Calculated properties

Q: What does DFT-r2SCAN give for HfSi₄Ti₃ (space group #11) (uniaxial strain ε = -2.25% along [100])?
A: The d_max from Ti to its first coordination shell is 2.808 Å and the mean transverse normal strain is 0.548 %.

As measured, unstrained LiO3Ta (R3c) has a volume of 10.56 Å³/atom (diffraction).
Task: estimate the DFT-PBEsol result for paraelectric LiO₃Ta (uniaxial strain ε = -1.5% along [11̄00]).
Answer: cell volume per atom 10.5 Å³/atom

Q: What does DFT-PBE give for Pu2C3-type C₃Lu₂ (space group #220)?
A: The DOS near E_F (about ±0.4 eV) is 0.312 states/eV per atom.

When CO3Zn (R-3c) is measured, the static permittivity is 9.5 (smithsonite).
Task: estimate the DFT-PBE result for smithsonite (CO₃Zn) (space group #167).
Answer: low-frequency dielectric constant 10.8

Task: estimate the DFT-PBE result for CW (space group #186) (using the WN cell parameters).
Answer: mean magnitude of the group velocity on the Fermi surface 3.803 10⁵ m/s

Task: estimate the DFT-PBE result for cubic K2SnBr6 (space group Fm-3m).
Answer: cell volume per atom 35.5 Å³/atom

Task: estimate the mBJ result for YGaAlN3 (space group Cm) (-1.5% uniaxial strain along [100]).
Answer: effective mass of electrons 0.82 m_0

Task: estimate the DFT-PBE result for GeS₄Si (space group #82).
Answer: effective mass of electrons 1.11 m_0

Task: estimate the PET-OMat-S (machine-learned potential) result for AgTh₂ (space group #140) (remark: without LO-TO splitting).
Answer: top zone-centre optical mode 151 cm-1

Task: estimate the DFT-PBEsol result for AlAsBiIn (space group #160) (using the InAlAsSb cell parameters) (remark: without LO-TO splitting).
Answer: top zone-centre optical mode 361 cm-1

Task: estimate the PET-OMAD-S (machine-learned potential) result for Al5NP4 (space group Imm2).
Answer: cell volume per atom 18.0 Å³/atom

Q: What does DFT-PBE give for Be₁₀CdO₁₂Zn (space group #1) (+3% biaxial strain parallel to (010), zero out-of-plane strain)?
A: The ⟨d_NN⟩ is 1.692 Å, the shortest Be–neighbor distance in the first coordination shell is 1.597 Å and the d_max from Be to its first coordination shell is 2.023 Å.